First-principles data

According to DFT-r2SCAN, TiCuS2 [Pnma] (no spin) has a theoretical band gap of 0.00 eV.
According to DD-r2SCANH with spin-orbit coupling, Ca4Se3Cl2 [C2/m] has a theoretical band gap of 4.58 eV.
According to DFT-r2SCAN, AgCs3Te2 [R-3c] has a theoretical band gap of 2.26 eV.
At the DFT-HSE06 level, TiNF (titanium nitride fluoride) [I41md] shows a theoretical band gap of 3.03 eV.
According to DFT-HSE06, AlRbS2 [I-4] has a theoretical band gap of 3.90 eV.
At the DFT-HSE06 level, NaHS (sodium hydrosulfide) [P21/m] shows a theoretical band gap of 4.41 eV.
At the DFT-r2SCAN level, MoLa3N5 [I4/mcm] shows a theoretical band gap of 1.00 eV.
At the r2SCAN+rVV10 level, ordered FeSe1.5S0.5 [Pm] shows a theoretical band gap of 0.82 eV.
According to r2SCAN+U, FeVO(PO4) [C2/c] has a theoretical band gap of 0.79 eV.
At the HSEsol level, CuZn2BS4 [I-42m] shows a theoretical band gap of 3.29 eV.
At the DD-r2SCANH with spin-orbit coupling level, HgIBr (mercury(II) bromide iodide) [Pmmn] shows a theoretical band gap of 2.37 eV. As measured, HgIBr (alloy, Cmc21) has a band gap of 2.7 eV (approximate absorption edge from UV-vis diffuse reflectance).
According to DFT-r2SCAN, Ba3CaSe4 [P3m1] has a theoretical band gap of 1.00 eV.
According to an optimally tuned hybrid with spin-orbit coupling, TaBiSr2O6 [P21/c] has a theoretical band gap of 3.27 eV.
According to HSEsol, TlI-type silver chloride has a theoretical band gap of 1.67 eV. In the lab, AgCl (Fm-3m) shows a band gap of 3.2 eV (298 K).
According to PBE0, K2CN2 (potassium cyanamide) [C2/m] has a theoretical band gap of 5.23 eV.
According to DFT-HSE06, BaSi2O2N2 [Cmc21] has a theoretical band gap of 4.47 eV. Experimentally, BaSi2O2N2 (phase not stated) has a band gap of 6.6 eV.